According to PBE+D3(BJ), Al$_2$AsSb (R3m) has a formation energy per atom of -0.2 eV atom⁻¹. At the DFT-LDA level, Cr4C3N (Pm-3m) (remark: not the ground state) shows a magnetic moment of 0.5 μ_B/atom. According to PBE+D4, InGaS$_2$ (P$\bar{6}$m2) has an atomic volume of 24 Å^3/atom. According to GGA-PBEsol, monoclinic dicopper tin trisulfide (-0.8% (100) biaxial strain) has a maximum first-shell bond length around tin of 2.509 Å and a strain along the (100) plane normal of 0.631 %. At the rigid-ion Morse (force field) level, Sn$_2$Si$_3$O$_{10}$ (C2) shows a polycrystalline shear modulus in the Voigt-Reuss-Hill approximation of 16.69 GPa, a Hill Young's modulus E$_H$ of 45.10 GPa, a Hill-averaged Poisson ratio of 0.351, an isotropic aggregate V$_P$ of 6.132 km s⁻¹, a polycrystalline transverse sound velocity of 2.938 km s⁻¹ and an elastic-constant Debye temperature T$_D$ of 325.5 K. At the GGA-PBEsol level, TiSiC$_2$ (P6$_3$mc) shows a theoretical electronic band gap of 1.1 eV. At the PBE+D3(BJ) level, MoReS$_2$Te$_2$ (P3m1) shows an a-axis length of 3.284 Å, a c-axis lattice parameter of 12.86 Å, a mass density of 8.317 g cm⁻³, a mean nearest-neighbor separation of 2.506 Å, a d$_{min}$(S–first shell) of 2.364 Å and a maximum first-shell bond length around sulfur of 2.408 Å. At the GGA-PBE level, Ga$_3$PAsSb (Imm2) shows a mass density of 4.899 g cm⁻³, a mean nearest-neighbor separation of 2.493 Å, an a-axis length of 4.120 Å, a unit cell dimension b of 4.121 Å, a c-axis lattice parameter of 17.44 Å and an average nearest-neighbor distance at the 4-coordinate Ga site of 2.523 Å. According to GGA-PBE, ZnGeAs$_2$ (zinc germanium arsenide) (Pna2$_1$) has an atomic volume of 23 Å^3/atom. Measurements on ZnGeAs2 (I-42d) find a volume of 22.40 Å³/atom (diffraction). At the PET-OMAD-S (machine-learned potential) level, CoTiSn (P6$_3$/mmc) shows an atomic volume of 15 Å^3/atom. In the lab, CoTiSn (F-43m) shows a volume of 18.08 Å³/atom (diffraction). According to DFT-LDA, Bi$_4$S$_3$Te$_3$ (R3m) (+1% axial strain in the [1$\bar{1}$00] direction) (remark: doubtful: the gap is so narrow that the bands may be inverted) has a harmonic mean of the directional hole effective masses of 0.323 m_e. According to r²SCAN, Cs2InSbBr6 (Fm-3m) (-2% biaxial strain in the (111) plane) has a strain energy of 1.924 meV atom⁻¹ and a mean biaxial stress (tension positive) of -0.393 GPa. According to SevenNet-0 (machine-learned potential), GeSi$_3$ (Pmn2$_1$) (remark: without LO-TO splitting) has a highest phonon wavenumber at q = 0 (without LO–TO splitting) of 387 1/cm. Experimentally, Si0.75Ge0.25 (diamond-type random alloy, Fd-3m) has a highest zone-centre phonon of 502 cm⁻¹ (film, 300 K, Raman scattering). According to GGA-PBE, InMnO3 (P63/mmc) (-2.4% biaxial strain in the (0001) plane) (remark: not the ground state) has a density of states N(E) averaged over approximately E$_F$ ± 0.2 eV of 0.152 states/eV per atom, a DOS spin polarization near E$_F$ of -25.74 % and a largest atomic spin magnetic moment of 3.144 Bohr magnetons. As measured, unstrained InMnO3 (hexagonal manganite, P63cm) has an ordered moment of 3.25 μB (for Mn, 1.5 K, neutron powder diffraction). According to GGA-PBE, RuPtAg$_2$Al$_8$ (C2) has an atomic volume of 17 Å^3/atom. At the PBE+D3(BJ) level, MoSeTe (P6$_3$mc) (-1.6% (0001) biaxial strain) shows an a-axis length of 3.326 Å, a c-axis lattice parameter of 13.23 Å, a mass density of 7.923 g cm⁻³, a mean nearest-neighbor separation of 2.583 Å, a d$_{min}$(Mo–first shell) of 2.524 Å and a maximum first-shell bond length around molybdenum of 2.699 Å. According to GGA-PBE, HfTiN$_2$ (P4/mmm) has an atomic volume of 11 Å^3/atom. According to WC, CuPt-ordered InGaP$_2$ (+0.5% axial strain in the [0001] direction) has an electron band mass of 0.07 m_e. As measured, InGaP2 (partially ordered, R3m) has an electron mass of 0.08 m_e (film, from linear shift of interface free-electron to acceptor line in GaAs/InGaP2 heterostructure, magneto-photoluminescence). At the PET-OMat-S (machine-learned potential) level, rhombohedral TiCoRu3Si10 (R3m, no. 160) shows a softest optical mode frequency at q = 0 (negative if unstable) of 59.35 1/cm. At the PBEsol0 level, Li$_2$CuCl$_3$ (P$\bar{3}$m1) (at p = 3 GPa) shows a theoretical direct gap E$_g$,dir of 5.515 eV. According to r²SCAN, Sc$_2$LuAlO$_6$ (P$\bar{6}$m2) (at p = 6 GPa) has a ΔV/V of -3.104 %. At the r²SCAN+D3(BJ)-ATM level, SnHfO$_4$ (F$\bar{4}$3m) shows a softest optical mode frequency at q = 0 (negative if unstable) of -29.24 1/cm, a direction-averaged optical dielectric constant of 2.201, a mean long-wavelength refractive index of 1.484 and a refractive index difference n$_e$ − n$_o$ of 0.000. According to PBE+D3(BJ), ZrPtS$_4$ (P2/m) has an electron band mass of 0.43 m_e. At the GGA-PBE level, W$_2$PtNi (Pmmm) (+1.5% biaxial strain in (001), no Poisson relaxation) shows a mean nearest-neighbor separation of 2.634 Å, a d$_{min}$(Ni–first shell) of 2.705 Å and a maximum first-shell bond length around nickel of 2.763 Å. At the PBE+D3(BJ) level, Cd$_3$Hg$_2$S$_2$Te$_3$ (Cm) shows an atomic volume of 31 Å^3/atom. According to HSEsol, ScGaN2 (P4/mmm) has a theoretical electronic band gap of 0.4 eV. At the r²SCAN level, TaNb$_4$N$_5$ (Cm) (+3% (001) biaxial strain) shows a density of states N(E) averaged over approximately E$_F$ ± 0.2 eV of 0.058 states/eV per atom, a strain energy of 40.69 meV atom⁻¹ and a mean biaxial stress (tension positive) of 19.16 GPa. At the HSE06@PBE level, Mo$_4$SSe$_7$ (Cm) (+1.6% axial strain in the [010] direction) shows a theoretical direct gap E$_g$,dir of 1.647 eV. According to GLLB-SC, CdBe3SSe3 (R3m) (remark: doubtful: the result may have an error that comes from the set-up or the analysis) has an electron band mass of 0.42 m_e. At the GGA-PBEsol level, CsLiSnN$_2$ (P$\bar{4}$m2) (+1% (001) biaxial strain) shows a harmonic mean of the directional hole effective masses of 1.525 m_e, a strain energy of 1.366 meV atom⁻¹ and a mean biaxial stress (tension positive) of 1.256 GPa. According to PBE0@PBE, K2SbNbO6 (Pm) (+1.5% shear strain between [100] and [010]) has a theoretical direct gap E$_g$,dir of 4.040 eV. At the optB88-vdW level, Sn$_4$SiSe$_{10}$ (P$\bar{3}$m1) shows a formation energy per atom of -0.3 eV atom⁻¹.